Computed values

| Compound | Space group | System | Functional | Remark | Calculated band gap [eV] | lab value |
|---|---|---|---|---|---|---|
| ordered Sn₀.₂₅Ge₀.₂₅Si₀.₅O₂ | P1, no. 1 | +1.6% uniaxial strain along [001], other dimensions held | PBE+D3(BJ) | - | 2.85 | - |
| TiVO4 | Pc | +1% uniaxial strain along [001] | PBE | - | 0.00 | - |
| Al1 Ga2 N3 | Cmc2₁, no. 36 | -0.8% biaxial strain in the (001) plane | GLLB-SC | - | 4.28 | Al1 Ga2 N3 (alloy, P63mc): band gap = 4.09 eV (film, photoluminescence peak) |
| Cs1 Ge1 I3 | Pm3̄m, no. 221 | on the lattice of CsSnI3 | PBE | - | 0.87 | unstrained Cs1 Ge1 I3 (phase not stated): band gap = 1.6 eV (approximate value) |
| B1 Ga2 N4 Sc1 | Cm, no. 8 | on the lattice of Ga2AlBN4 | HSEsol | - | 3.58 | - |
| Hf2VSe6 | - | sheet, -2.4% biaxial strain in its plane | PBEsol | - | 0.00 | - |
| ordered CdS₀.₅Se₀.₅ | P6₃mc, no. 186 | on the lattice of Hg2SSe | PBEsol0 | - | 1.97 | - |
| LaAlO3 | P3m1 | - | GW (G₀W₀@PBE) | - | 3.15 | LaAlO3 (amorphous): band gap = 5.6 eV |
| NaLiH2 | P4/mmm | -2% biaxial strain in the (001) plane | GW (G₀W₀@PBE) | - | 5.68 | - |
| sphalerite (ZnS) | - | -2.4% biaxial strain in the (001) plane | revPBE | - | 2.16 | unstrained ZnS (sphalerite, F-43m): band gap = 3.6 eV |
| Cu1 In1 Na2 P2 | P4̄m2, no. 115 | - | HSE03 | - | 0.59 | - |
| Ga1 N2 Sb1 | P3m1, no. 156 | at 0.5 GPa | vdW-DF2 | doubtful: the gap is so narrow that the bands may be crossed or inverted | 0.07 | - |
| Mo1 O9 Te2 | P3̄m1, no. 164 | at 15 GPa | HSE06@PBE | - | 2.68 | - |
| Br1 I5 Sn3 | P3m1, no. 156 | on the lattice of Ge3BrI5 | HSE06@PBE | - | 1.84 | - |
| Ca2 F6 Sr1 | I4/mmm, no. 139 | - | HSE06@PBE | - | 9.25 | - |
| Al2 Ga3 In1 N6 | Cm, no. 8 | +2% uniaxial strain along [100] | PBE0@PBE | - | 3.53 | - |
| wurtzite InP | P63mc | - | HSE06+D3(BJ) | - | 1.58 | InP (P63mc): band gap = 1.42 eV (nanostructure, 300 K, photoluminescence) |
| Ca2 Cd1 Ge1 O5 | Pmm2, no. 25 | - | r²SCAN+rVV10 | - | 2.16 | - |
| As1 Ga3 P2 | P3m1, no. 156 | - | GW (G₀W₀@LDA) | - | 1.69 | - |
| rhombohedral PbZrO₃ | R3m, no. 160 | - | HSE06 | - | 4.17 | - |
| ordered YSc₀.₅In₀.₅N₂ | I4̄m2, no. 119 | - | rSCAN | - | 1.22 | - |
| hexagonal WS₂ | - | - | HSE06@PBE | - | 1.47 | band gap = 1.4 eV (layered van der Waals crystal, 300 K, ionic liquid-gated ambipolar transistor transfer curves) |
| SiO2 | P1 | - | PBEsol | - | 5.73 | SiO2 (α-quartz, P3121): band gap = 8.9 eV |
| In3GaAl2N6 | P3m1 | P3m1 order with 25% unlike pairs | PBE+D3 | - | 0.60 | - |
| Pt1 Se4 Zr1 | P3̄m1, no. 164 | -3% uniaxial strain along [11-20], other dimensions held | PBE+D3(BJ) | - | 0.00 | - |
| Al1 Mn2 Nb1 | Fm3̄m, no. 225 | spins alternating (111) planes | PBE | - | 0.00 | - |
| cubic PbTiO₃ | Pm3̄m, no. 221 | at 10 GPa | HSE06 | - | 2.62 | - |
| Ge1 Hf1 N4 Si1 | Cm, no. 8 | +2.4% biaxial strain in the (001) plane | r²SCAN | - | 1.67 | - |
| Al1 Ga5 Sb6 | P3m1, no. 156 | - | WC | doubtful: the gap is so narrow that the bands may be crossed or inverted | 0.12 | - |
| O2 Sn1 | Fd3̄m, no. 227 | - | HSE06@PBE | - | 3.23 | O2 Sn1 (rutile, P42/mnm): band gap = 3.5 eV |
| tetragonal AgGaS₂ | - | started as I-42d | GLLB-SC | - | 2.23 | band gap = 2.73 eV |
| Cd1 Hg4 In1 Sr2 | R3̄m, no. 166 | - | WC | - | 0.00 | - |